Rh₂HgO₄ (Fd3̄m, cubic) was studied in r²SCAN+D3(BJ)-ATM (remark: doubtful), where its electron effective mass m* equals 0.55 m_e.
H₃SBr (R3m, rhombohedral) (uniaxial strain ε = -1.5% along [11̄00]) was studied in PET-OMat-S+D3(BJ) (machine-learned potential), where its softest optical mode frequency at q = 0 (negative if unstable) equals 117.3 cm-1.
Co₂N (Pnnm, orthorhombic) ((001) plane strained biaxially by +0.8%) was studied in PBEsol, where its computed energy gap equals 0.00 eV.
Zn₄Pt₂Rh (I4/mmm, tetragonal) was studied in HSE06 (remark: doubtful), where its electronic DOS in a window of about ±0.2 eV centered on the Fermi energy equals 0.268 states/eV per atom.
ThCa₂Te₄ (Cmmm, orthorhombic) was studied in PBEsol, where its total (electronic + ionic) dielectric constant equals 13.9.
CrGaV2O8 (C2/m) was studied in HSE06, where its computed energy gap equals 3.98 eV.
AlSc₃ (Pm3̄m, cubic) was studied in r2SCAN, where its formation energy equals -0.27 eV per atom.
AgGeSiAsP₂ (P1, triclinic) was studied in PBEsol, where its formation energy equals -0.02 eV per atom.
Within LDA, RhNaTe₂ (R3̄m, rhombohedral) (remark: doubtful: it includes the strain energy of another functional's geometry) is found to have a formation energy of -0.50 eV per atom.
Experimentally, ZnCd3O4 (alloy, Fm-3m) has an optical gap of 2.8 eV. Within r2SCAN, ZnCd₃O₄ (P4̄3m, cubic) is found to have a computed minimum direct band gap of 0.200 eV.
Within PET-OMat-S (machine-learned potential), AlGa₃PSb₃ (Cm, monoclinic) ((010) plane strained biaxially by +1%) is found to have an atomic volume of 27.9 Å³/atom.
Experiment gives unstrained PbSe0.5Te0.5 (alloy, Fm-3m) a band gap of 0.3 eV (300 K, optical gap). Within HISS, Pb₂SeTe (P4/nmm, tetragonal) ((001) plane strained biaxially by +2.4%) is found to have a computed energy gap of 1.03 eV.
Ag₂PdSc₃ (P4/mmm, tetragonal) was studied in PBEsol, where its atomic volume equals 18.7 Å³/atom.
Al₂In₄PAs₅ (P3m1, trigonal) was studied in PET-OMAD-S (machine-learned potential), where its isotropic shear modulus μ (Hill approximation) equals 27.91 GPa, its isotropic Young's modulus in the Voigt–Reuss–Hill (VRH) scheme equals 72.48 GPa, its elastic stiffness constant C11 equals 98.76 GPa, its elastic stiffness constant C12 equals 45.78 GPa, its elastic stiffness constant C13 equals 33.01 GPa and its elastic stiffness constant C33 equals 118.7 GPa.
Within r2SCAN, V8Au (I4/mmm) (+2% biaxial strain in the (001) plane, other dimensions held) is found to have an avg. NN distance r_NN of 2.562 angstrom, a d_min(V–first shell) of 2.470 angstrom and a maximum distance from V to its first-shell neighbors of 3.187 angstrom.
Within WC, TiNiSi2 (P4/nmm) is found to have an electronic DOS in a window of about ±0.2 eV centered on the Fermi energy of 0.722 states/eV per atom.